Simulation summary

Formula, Symmetry, Case, Method, Remark, Result, experimental value
B1 scandium arsenide, -, -, DFT (PBE), without LO-TO splitting, top zone-centre optical mode 233 cm-1, -
ZrS3, P21/m, -, PET-OMat-S+D3(BJ) (machine-learned potential), -, polycrystalline shear modulus in the Voigt-Reuss-Hill approximation 24.80 GPa; aggregate Young's modulus Y (VRH) 62.31 GPa; Poisson's ratio νH in the Hill approximation 0.256, -
cinnabar-type mercury selenide, "P3₂21, No. 154", +1.5% biaxial strain in the (0001) plane, PET-MAD-S 1.6+D3(BJ) (machine-learned potential), -, minimum optical phonon frequency ω_min at the Γ point (imaginary modes negative) 32.57 cm-1, -
NaIn, Fd-3m, -, r2SCAN+SOC, -, minimum optical phonon frequency ω_min at the Γ point (imaginary modes negative) 105.0 cm-1, -
orthorhombic TaW₃N₄, "Amm2, No. 38", "+2% biaxial strain in the (001) plane, other dimensions held", DFT (PBE), -, electronic DOS in a window of about ±0.2 eV centered on the Fermi energy 0.502 states/eV per atom; strain energy per atom 21.90 meV/atom; ⟨σ∥⟩ (tension positive) 16.11 GPa, -
rhombohedral SrAg₄AsSb, "R3m, No. 160", -, PBE+D4, -, ΔHf -0.26 eV per atom, -
hcp iridium, "P6₃/mmc, No. 194", at 5 GPa, DFT-LDA, doubtful, average Fermi velocity 5.559 10⁵ m/s, -
tetragonal Ba₂SrTi₃O₉, "P4mm, No. 99", -, DFT (PBEsol), -, hole effective mass (harmonic mean over directions) 1.225 m_0, -
orthorhombic AlB₃N₄, "Pmm2, No. 25", at 2 GPa, PET-MAD-S 1.6+D3(BJ) (machine-learned potential), -, V/N 10.1 Å³ per atom, -
tetragonal zirconium disulfide (ZrS₂), "I4₁/amd, No. 141", -, DFT (PBEsol), -, ΔHf -1.49 eV per atom, "ZrS2 (P-3m1): formation enthalpy = -135.3 kcal/mol, or -1.956 eV/atom (298 K)"
orthorhombic sodium niobate (NaNbO₃), "Amm2, No. 38", -, DFT (PBEsol), -, V/N 12.4 Å³ per atom, NaNbO3 (Pbcm): volume = 11.88 Å³/atom (diffraction)
trigonal MgCdSSe, "P3m1, No. 156", -, PBEsol+D3(BJ), -, calculated lowest direct band-gap energy E_dir 1.613 eV, -
tetragonal ZrTaCN, "P4/mmm, No. 123", +1.6% uniaxial strain along [001], r2SCAN meta-GGA, -, lattice parameter along the a axis 3.180 angstrom; c 4.649 angstrom; theoretical density 10.53 g/cm3; avg. NN distance rNN 2.249 angstrom; minimum first-shell distance around C 2.249 angstrom; d_max from C to its first coordination shell 2.324 angstrom, -
orthorhombic Ag₃Zn₃Ge₂, "Pmm2, No. 25", "+2.4% biaxial strain in the (001) plane, other dimensions held", DFT (PBE), -, electronic DOS in a window of about ±0.2 eV centered on the Fermi energy 0.368 states/eV per atom; ⟨σ∥⟩ (tension positive) 3.190 GPa, -
Y6CoNi, Pmc21, -, DFT (PBE), -, net magnetization 0.00 μ_B/atom, -
monoclinic SnMoSe₄, "P2₁/m, No. 11", +4.5% shear strain between [010] and [100], PBE+D3(BJ), -, avg. NN distance rNN 2.602 angstrom; minimum first-shell distance around Sn 2.650 angstrom; d_max from Sn to its first coordination shell 2.684 angstrom, -
rhombohedral AgFeC₂O₆, "R3̄, No. 148", -3% uniaxial strain along [0001], DFT (PBE), not the ground state; without LO-TO splitting, top zone-centre optical mode 1326 cm-1, -
monoclinic Pt₃Ni₄, "C2/m, No. 12", no spin, DFT (PBEsol), -, V/N 12.5 Å³ per atom, -
zinc thioaluminate (ZnAl₂S₄), -, two-dimensional structure, MS2, doubtful, E_vac − EF 3.03 eV, -
Co, Fm-3m, +2.4% biaxial strain in the (001) plane, r2SCAN meta-GGA, -, net magnetization 1.85 μ_B/atom, "unstrained Co (fcc, Fm-3m): saturation moment per atom = 1.7 μB (approximate value)"
monoclinic Mn₂IrPd, "C2/m, No. 12", +2% biaxial strain in the (001) plane, PW91, -, electronic DOS in a window of about ±0.4 eV centered on the Fermi energy 0.863 states/eV per atom; largest atomic spin magnetic moment 3.522 μB, -
monoclinic NbTi₅C₂N₂, "C2, No. 5", -1% biaxial strain in the (001) plane, PET-OMat-S (machine-learned potential), -, V/N 11.7 Å³ per atom, -
Hf2Pd, I4/mmm, -, DFT (PBEsol), -, polycrystalline shear modulus in the Voigt-Reuss-Hill approximation 61.76 GPa; aggregate Young's modulus Y (VRH) 162.9 GPa; c11 239.1 GPa; c12 101.2 GPa; c13 125.5 GPa; c33 175.9 GPa, -
RuV3O8, Cmmm, -, DFT (PBEsol), -, ΔHf -2.11 eV per atom, -